Calculated properties

Formula & Symmetry & Theory & Remark & Atomic volume [Å³ per atom] & experiment \\
\hline
TiVMo2S8 & P-1 & r²SCAN+rVV10 & doubtful & 18.0 & - \\
hexagonal Cs$_{3}$OCl & P6$_{3}$/mmc & DFT (PBE) & - & 38.8 & Cs3OCl (Pnma): volume = 34.30 Å³/atom (diffraction) \\
triclinic MnSb$_{4}$ & P-1 & RPBE & doubtful & 29.5 & - \\
InAg3 & I4/mmm & DFT (PBE) & - & 19.0 & InAg3 (Pm-3m): volume = 17.79 Å³/atom (diffraction) \\
1T-NiTe$_{2}$ & - & PET-OMat-S (machine-learned potential) & - & 22.8 & volume = 22.94 Å³/atom (diffraction) \\
NaLaNi2O4 & Amm2 & DFT (PBE) & - & 13.5 & - \\
tetragonal ZnSe & P4$_{2}$/mnm & DFT (PBE) & - & 24.9 & ZnSe (F-43m): volume = 22.76 Å³/atom (diffraction) \\
hexagonal BaCl$_{2}$ & - & DFT (PBEsol) & - & 28.2 & BaCl2 (Fm-3m): volume = 32.95 Å³/atom (diffraction) \\